According to r2SCAN+rVV10, ScAlC (space group Cmcm) has an E_f of -0.62 eV/atom. According to r2SCAN, BaZrSe2 (space group P4/mmm) has a ρ of 5.61 g/cc, an E_hull (compound itself excluded from the hull) of 574 meV/atom, an energy of cohesion of 4.59 eV/atom and an electronic density of states at the Fermi level N(EF) of 0.49 per eV per atom. At the r2SCAN+rVV10 level, ordered TlI1.5Br0.5 (space group P21/m) shows a min. optical phonon freq. (Γ point) of 18 cm-1 and a highest Γ-point phonon frequency including LO–TO splitting of 177 cm-1. According to r2SCAN, CaPdCd2 (space group Pnma) has an E_f of -0.53 eV/atom. According to r2SCAN+rVV10, beta-PbO (space group Pbcm) (gap: HSE06, wavelength: 589, thickness: 500) has a computed Kane parameter Ep for the transition across the lowest direct bandgap of 2.67 eV. At the r2SCAN, of the electrons alone, at long wavelengths level, LiTl4F5 (space group I4/m) shows a real part of the refractive index of 2.036 and a birefringence of 0.052. According to r2SCAN+rVV10, ThGeTe (space group Imm2) has a volume per atom of 27.1 Å³/atom. At the r2SCAN level, NbTc2Ge (space group Cmcm) shows a ρ of 10.05 g/cc, an E_hull (compound itself excluded from the hull) of 7 meV/atom, an energy of cohesion of 6.03 eV/atom and an electronic density of states at the Fermi level N(EF) of 0.58 per eV per atom. At the G0W0 from r2SCAN, before the exciton level, BiCl3 (space group P63/m) shows a computed G0W0 band gap without excitonic effects of 4.55 eV. According to r2SCAN, of the electrons alone, at long wavelengths, Ca2BiVO6 (space group Cmc21) has a real part of the refractive index of 1.962 and a birefringence of 0.165. At the r2SCAN+rVV10 level, RbTi2(PO4)3 (space group R-3c) shows an E_f of -2.83 eV/atom. At the optB86b-vdW level, 3R-WSe2 (space group R3m) shows a net spin moment of 0.00 μB per atom. When Li2SiS3 (Cmc21) is measured, the density is 1.97 g/cm³ (equilibrium orthorhombic, calculated from lattice parameters). According to r2SCAN, Li2SiS3 (space group Cmc21) has a ρ of 1.95 g/cc, an E_hull (compound itself excluded from the hull) of -10 meV/atom and an energy of cohesion of 3.99 eV/atom. At the r2SCAN level, LiThSi (space group P-62m) (remark: the magnetic order is undecided) shows a maximum atomic magnetic moment μ_max of 0.10 Bohr magnetons, a magnetisation μ0M of 0.05 T, a spin polarization ratio at the Fermi energy (absolute value) of 17 % and an energy of the lowest non-ferromagnetic order relative to the ferromagnetic state of 2 meV per magnetic atom. According to anisotropic Eliashberg theory in r2SCAN, YScS2 (space group R-3m) has a Tc (anisotropic Eliashberg, r2SCAN) of 6.4 K. According to r2SCAN+rVV10, In3P2SBr (space group Pmn21) has a ρ of 4.50 g/cc, an E_hull (compound itself excluded from the hull) of 41 meV/atom and an energy of cohesion of 3.34 eV/atom. According to r2SCAN+rVV10, ZrTi2S6 (space group R-3) has a computed band gap of 0.50 eV. According to r2SCAN, RaBaPb2 (space group Amm2) has a computed band gap of 0.00 eV. According to r2SCAN, YCoNiB2 (space group I-4m2) has a ρ of 6.47 g/cc, an energy of cohesion of 5.69 eV/atom and an electronic density of states at the Fermi level N(EF) of 0.424 per eV per atom. At the r2SCAN level, Li5SrIr2 (space group P4/mmm) shows an E_f of 0.05 eV/atom. According to r2SCAN, TiNb2B2 (space group P4/mbm) has an E_f of -0.72 eV/atom. At the r2SCAN level, ThCoSi3 (space group I4mm) shows a volume per atom of 16.3 Å³/atom. According to r2SCAN, LaRuN2 (space group P4/mmm) has an E_f of -0.83 eV/atom. As measured, La5B2N6 (C2/m) has a volume of 15.60 Å³/atom (diffraction). At the r2SCAN+rVV10 level, La5B2N6 (space group C2/m) shows a volume per atom of 15.4 Å³/atom. At the G0W0 from r2SCAN level, HgMo3Te2Se4 (space group P-6m2) (start: r²SCAN) shows a min. Eg^dir (G0W0, r2SCAN start) of 1.57 eV and a minimum direct gap minus fundamental gap from G0W0 on top of r2SCAN of 0.62 eV. According to r2SCAN, LaBi3O4S2 (space group Pm) has a volume per atom of 18.6 Å³/atom. At the r2SCAN with the coupling to phonons level, MgRhSb (space group F-43m) shows a Sommerfeld constant γ from r2SCAN of 5.90 mJ/(mol K²). According to anisotropic Eliashberg theory in PBEsol, Zr2TcAg (space group Fm-3m) has a superconducting transition temperature from anisotropic Eliashberg theory of 1.2 K. Experimentally, CdIn2O4 (Fd-3m) has a density of 6.92 g/cm³ (spinel, powder). According to r2SCAN, cubic spinel CdIn2O4 has a ρ of 6.92 g/cc, an E_hull (compound itself excluded from the hull) of -17 meV/atom and an energy of cohesion of 4.16 eV/atom. According to PBEsol, quasi-harmonic to first order, ThVB4 (space group Cmmm) has an orientationally averaged linear TEC α at room temperature (GGA-PBEsol) of 5.0 ppm/°C, an average αL (PBEsol, 300–1000 K) of 6.6 ppm/°C, a mode-averaged Grüneisen parameter at room temperature calculated with the PBEsol functional of 1.27 and a PBEsol temperature derivative of pressure at constant volume at room temperature of 3.30 MPa/K. At the r2SCAN level, BaOs4As12 (space group Im-3) shows a volume per atom of 18.8 Å³/atom. At the r2SCAN level, Li4SrAs2 (space group R-3m) shows an E_f of -1.00 eV/atom.